Simulation summary

formula; space group; system; functional; remark; result; observed
RbLiSe; P4/nmm; -; DFT (LDA); -; hole mass (harmonic mean over directions) 0.820 m_e; -
dolomite-type Cd0.5Mg0.5CO3; -; -; PET-OMAD-S (machine-learned potential); -; bulk modulus 106 GPa; -
CdPbS2; P-4m2; on the lattice of CdHgS2; DFT (PBEsol); -; calculated band gap 0.6 eV; -
D022 titanium trialuminide; I4/mmm; ε_[001] = -0.8%, uniaxial; DFT (r2SCAN); -; lowest optical phonon at the zone centre (negative if imaginary) 209.6 cm⁻¹; -
BGeLiO4; I-4; pressure: 6 GPa; DFT (PBEsol); without LO-TO splitting; top optical phonon 960 cm-1; -
rocksalt sodium fluoride; -; -; PBE+D3; -; hole mass (harmonic mean over directions) 2.417 m_e; -
B4As3N; P-43m; -; DFT (PBEsol); -; "shear modulus (Hill average) 148.2 GPa; Young's modulus (Hill average) 344.2 GPa; highest zone-centre vibration of the computed cell 807.8 cm⁻¹; energy of mixing from BN and BAs in the F-43m structure 445.5 meV/atom; Poisson's ratio (Hill average) 0.161; Vickers hardness (empirical estimate) 22.38 GPa"; -
MoNTi; I41md; -; DFT (PBE); -; volume 12 Å³/atom; -
MgZnTe2; P-4m2; -; DFT (PBEsol); -; "shear modulus (Hill average) 16.07 GPa; Young's modulus (Hill average) 42.89 GPa; highest zone-centre vibration of the computed cell 275.8 cm⁻¹; energy of mixing from ZnTe and MgTe in the F-43m structure 18.89 meV/atom; Poisson's ratio (Hill average) 0.334; longitudinal speed of sound in a polycrystal 3.712 km/s"; -
BaCO3; R3m; +4.5% uniaxial strain along [0001]; PBE+D3(BJ); doubtful; hole mass (harmonic mean over directions) 2.495 m_e; -
Heusler Pd2SnY; -; -; DFT (PBEsol); -; volume 19 Å³/atom; volume = 18.96 Å³/atom (diffraction)
rocksalt lead(II) selenide; -; ε_[001] = +3.6%, uniaxial; DFT (PBEsol); -; "density 8.114 g/cm³; mean distance to the nearest neighbour 3.043 Å; shortest distance from Pb to its first shell of neighbours 3.043 Å; longest distance from Pb to its first shell of neighbours 3.162 Å; mean transverse strain -0.279 %"; unstrained PbSe (clausthalite, Fm-3m): density = 8.1 g/cm³ (288 K)
Al6La; Pm-3m; -; DFT (LDA); -; energy of formation 0.6 eV/atom; -
TaW2; I4/mmm; -; DFT (PBEsol); -; "resistivity times mean free path, ρλ (mean over directions) 9.646 10⁻¹⁶ Ω m²; resistivity times mean free path, ρλ (in the basal plane) 9.191 10⁻¹⁶ Ω m²; resistivity times mean free path, ρλ (along c) 10.71 10⁻¹⁶ Ω m²; Poisson's ratio (Hill average) 0.303; longitudinal speed of sound in a polycrystal 4.930 km/s; transverse speed of sound in a polycrystal 2.623 km/s"; -
HfMoN; P3m1; -; DFT (r2SCAN); -; "resistivity times mean free path, ρλ (mean over directions) 14.17 10⁻¹⁶ Ω m²; resistivity times mean free path, ρλ (in the basal plane) 14.12 10⁻¹⁶ Ω m²; resistivity times mean free path, ρλ (along c) 14.26 10⁻¹⁶ Ω m²; Poisson's ratio (Hill average) 0.273; longitudinal speed of sound in a polycrystal 5.903 km/s; transverse speed of sound in a polycrystal 3.299 km/s"; -
ilmenite-type potassium metaantimonate; -; -; HSE06@PBE; -; calculated band gap 4.5 eV; -